DFT (LDA) gives RbY2CsS4 (P-6m2) (remark: without LO-TO splitting) a highest zone-center phonon of 316 cm⁻¹.

BLYP predicts that Ir2CuAl (P4mm) has a volume of 14.3 Å³ per atom.

optB86b-vdW predicts that Ni2S (Cmcm) (on the lattice of Ni2Se) has a density of states within about 0.2 eV of the Fermi level of 1.020 states/eV per atom.

PET-OMAD-S (machine-learned potential) gives BeHg2Zn2Se5 (I-4m2) a lowest optical phonon at the zone centre (negative if imaginary) of 26.94 cm⁻¹, a mean lattice thermal conductivity at 300 K of 2.171 W/(m K), a lattice thermal conductivity across the c axis at 300 K of 2.667 W/(m K) and a mean lattice thermal conductivity at 300 K with a single isotope of each element of 2.199 W/(m K).

PET-MAD-S 1.6+D3(BJ) (machine-learned potential) gives Cs2PdF3Cl (Amm2) a lowest optical phonon at the zone centre (negative if imaginary) of 55.64 cm⁻¹.

DFT (r2SCAN) predicts that Ca3Mg (P-6m2) has a volume of 38.4 Å³ per atom.

rev-vdW-DF2 gives TiTaSi2 (Immm) a calculated band gap of 0.00 eV.

DFT (LDA) predicts that Na2LiInCl6 (R3) has an electron effective mass of 0.78 electron masses.

DFT (PBEsol) gives BaPdBi2O6 (R3) (remark: without LO-TO splitting) a highest zone-center phonon of 598 cm⁻¹.

GFN1-xTB (tight binding) predicts that hexagonal diamond Si (P63/mmc) has a volume of 22.0 Å³ per atom. In experiments on Si (Fd-3m), the volume is 20.02 Å³/atom (298 K, diffraction).

DFT (r2SCAN) predicts that Sr5SSe4 (I4/mmm) (at 4 GPa) has a change in volume of -7.129 %.

DFT (r2SCAN) predicts that CsK3H4 (I4/mmm) ((001) biaxial strain, ε = +1.6%) has a strain normal to the (001) plane of -0.496 %.

DFT (LDA) predicts that LaYAl2 (P4/mmm) (remark: doubtful) has a mean Fermi velocity of 4.256 10⁵ m/s.

r²SCAN+rVV10 predicts that SrCo2As2 (I4/mmm) has a volume of 17.8 Å³ per atom.

PBEsol+DMFT gives inverse Heusler Fe2NiGa a calculated band gap of 0.00 eV.

PET-OMat-S (machine-learned potential) predicts that Co3Al2Ge2 (Immm) has a volume of 13.1 Å³ per atom.